HSEsol run on MnCl2 (manganese(II) chloride) (space group P-3m1) (remark: not the ground state) finished: maximum site-projected spin moment = 4.512 Bohr magnetons
PBE+U run on VZrBa2O6 (space group I4/mmm) finished: maximum site-projected spin moment = 0.990 Bohr magnetons
r2SCAN meta-GGA run on CoNi3O6 (space group Pm) finished: maximum site-projected spin moment = 2.070 Bohr magnetons
PBE+U run on MgNi2Ta2O8 (space group C2/c) finished: maximum site-projected spin moment = 1.770 Bohr magnetons
r2SCAN meta-GGA run on CrTaO4 (chromium tantalate) (space group Cmmm), (001) in-plane biaxial strain of -3%, no out-of-plane cell relaxation finished: maximum site-projected spin moment = 2.834 Bohr magnetons
DFT (PBE) run on Ni2CoTeO6 (space group R3), (0001) biaxial strain, ε = +3% finished: maximum site-projected spin moment = 2.508 Bohr magnetons, strain energy = 15.68 meV/atom, mean in-plane normal stress in the tension-positive convention = 7.918 GPa
PBE+U run on Cu3PdMn2O6 (space group C2) finished: maximum site-projected spin moment = 4.010 Bohr magnetons
DFT-LDA run on rhombohedral bismuth ferrite finished: maximum site-projected spin moment = 3.860 Bohr magnetons [observed: ordered moment = 3.75 μB (R3c, for Fe)]
DFT (PBEsol) run on Cd2MnTe3 (space group Cm) finished: maximum site-projected spin moment = 4.016 Bohr magnetons
r2SCAN meta-GGA run on K3Co2NiF9 (space group R-3m) finished: maximum site-projected spin moment = 2.730 Bohr magnetons
r2SCAN meta-GGA run on MnNa5O5 (space group C2/c), spins antiparallel between neighbouring (001) planes finished: maximum site-projected spin moment = 1.949 Bohr magnetons
DFT (PBEsol) run on WVO5 (space group Pmn2_1), under 6 GPa pressure (remark: doubtful) finished: maximum site-projected spin moment = 0.636 Bohr magnetons
HSE06 hybrid DFT run on TiMo2HfO8 (space group P2/m), uniaxial strain ε = +1.5% along [001] finished: maximum site-projected spin moment = 1.075 Bohr magnetons
DFT (PBE) run on ZnMn6Si4 (space group R-3m) finished: maximum site-projected spin moment = 1.760 Bohr magnetons
vdW-DF-cx run on Na5CoSO2 (space group P4/mmm), -1.5% biaxial strain in the (001) plane, other dimensions held finished: maximum site-projected spin moment = 1.698 Bohr magnetons
PBE+U run on VCoK2F8 (space group Cmme) finished: maximum site-projected spin moment = 2.770 Bohr magnetons
DFT-LDA run on NiPS3 (nickel phosphorus trisulfide) (space group C2/m) finished: maximum site-projected spin moment = 0.912 Bohr magnetons [observed: ordered moment = 1.05 μB (for Ni, by neutron diffraction)]
PBE+U run on Mo2MnCuO8 (space group P-1) finished: maximum site-projected spin moment = 4.530 Bohr magnetons
PW91 run on EuCdZnP2 (space group P3m1), +3% biaxial strain in the (11-20) plane finished: maximum site-projected spin moment = 6.749 Bohr magnetons
PBE+U run on Bi2FeAlO6 (space group R3) (remark: not the ground state) finished: maximum site-projected spin moment = 4.349 Bohr magnetons
PBE+U run on TaNiSr2O6 (space group Fm-3m) finished: maximum site-projected spin moment = 1.560 Bohr magnetons
DFT-LDA run on CrAgP2Se6, 2D form, +2.4% in-plane uniaxial strain perpendicular to the shortest lattice vector finished: maximum site-projected spin moment = 3.192 Bohr magnetons
r2SCAN meta-GGA run on LiFePO4 (lithium iron phosphate) (space group Fdd2) finished: maximum site-projected spin moment = 3.651 Bohr magnetons [observed: LiFePO4 (olivine, orthorhombic, Pnma): ordered moment = 4.09 μB (for Fe, quoted from earlier work)]
PBE+U run on PbCoLiO4 (space group Imma) finished: maximum site-projected spin moment = 0.000 Bohr magnetons
PBE+U run on BaSrGd4O8 (space group Pmc21) finished: maximum site-projected spin moment = 6.840 Bohr magnetons
optB88-vdW run on HfFe2SrO6 (space group R3), (0001) biaxial strain, ε = +1% finished: maximum site-projected spin moment = 3.744 Bohr magnetons
DFT (PBEsol) run on VTi3O6 (space group R3) finished: maximum site-projected spin moment = 1.577 Bohr magnetons
PBE+U run on Ag4Gd3Ge (space group I4/mcm) finished: maximum site-projected spin moment = 6.970 Bohr magnetons
PBE+U run on Mn3Cu9Eu2P7 (space group Pm) finished: maximum site-projected spin moment = 6.680 Bohr magnetons
PBE+U run on Ni3As4O14 (space group P-1) finished: maximum site-projected spin moment = 1.760 Bohr magnetons
DFT (PBEsol) run on MnP2O7 (space group P6_3/m), spins antiparallel between neighbouring (0001) planes finished: maximum site-projected spin moment = 2.353 Bohr magnetons, energy relative to the FM-initialized state = 0.07 meV per Mn atom
DFT-LDA run on ZnMnCdSe3 (space group Imm2) (remark: not the ground state) finished: maximum site-projected spin moment = 4.535 Bohr magnetons